Task: estimate the PBE result for monoclinic Al3BN4 in Cm.
Answer: average electron effective mass 0.43 m0

Q: What does PET-MAD-S 1.6 (machine-learned potential) give for monoclinic Ag2Au3Sn in C2/m (ε_biax = -1.5% in the (001) plane)?
A: The cell volume per atom is 18.5 A^3/atom.

Task: estimate the HSE06@PBE result for orthorhombic indium gallium zinc oxide (InGaZnO4) in Imma.
Answer: theoretical Eg^dir 3.254 eV
When InGaZnO4 (R-3m) is measured, the band gap is 3.27 eV (powder, optical gap).

Q: What does PBEsol give for tetragonal ordered Hf0.5Ti0.5O2 in I4_1md (ε_biax = +2.25% in the (001) plane)?
A: The cell volume per atom is 11.8 A^3/atom.

Q: What does PBE give for orthorhombic AsGa3Sb2 in Imm2?
A: The lowest ω_opt(Γ) (< 0 if imaginary) is 53.76 cm⁻¹.

Task: estimate the PBEsol result for hexagonal niobium(IV) carbide (NbC) in P6_3/mmc (using the NbN cell parameters).
Answer: K0 395 GPa
Measurements on unstrained NbC (Fm-3m) find a bulk modulus of 296 GPa.

Task: estimate the r²SCAN result for monoclinic GeHfO8Zr2 in Cm.
Answer: average electron effective mass 0.99 m0

Q: What does PBE give for B1 lithium chloride (ε_[111] = +2%, uniaxial)?
A: The cell volume per atom is 17.4 A^3/atom.
Measurements on unstrained LiCl (Fm-3m) find a volume of 17.00 Å³/atom (diffraction).

Task: estimate the r²SCAN result for a 2D sheet of ordered Bi2S0.5Se2.5 (remark: doubtful: it includes the strain energy of another functional's geometry).
Answer: E_f -0.41 eV/atom

Task: estimate the PBEsol result for trigonal CrNiSe2 in P-3m1 (ε_[1-100] = +1.6%, uniaxial).
Answer: cell volume per atom 15.6 A^3/atom

Task: estimate the LDA result for monoclinic Ge3PbSSe3 in Pm.
Answer: average electron effective mass 0.31 m0

Q: What does PW91 give for tetragonal CePd2Si2 in I4/mmm?
A: The density of states at the Fermi level is 1.057 states/eV per atom.

Q: What does PBE+D3(BJ) give for hexagonal GaSSeTl in P-6m2?
A: The lowest ω_opt(Γ) (< 0 if imaginary) is 18.13 cm⁻¹.

Q: What does PBE give for LiNbO3 in Pnma?
A: The cell volume per atom is 10.7 A^3/atom.
Experiment gives LiNbO3 (R3c) a volume of 10.62 Å³/atom (diffraction).

Q: What does r²SCAN give for tetragonal ordered PbHf0.5Ti0.5O3 in I4mm?
A: The a-axis length is 5.678 Å, the c is 8.233 Å, the ρ is 9.219 g/cc, the mean nearest-neighbour distance is 2.063 Å, the min. Hf–1NN distance is 1.950 Å and the maximum distance from Hf to its first-shell neighbors is 2.279 Å.

Task: estimate the r²SCAN result for tetragonal As2Ga3N5 in I-4m2.
Answer: cell volume per atom 13.0 A^3/atom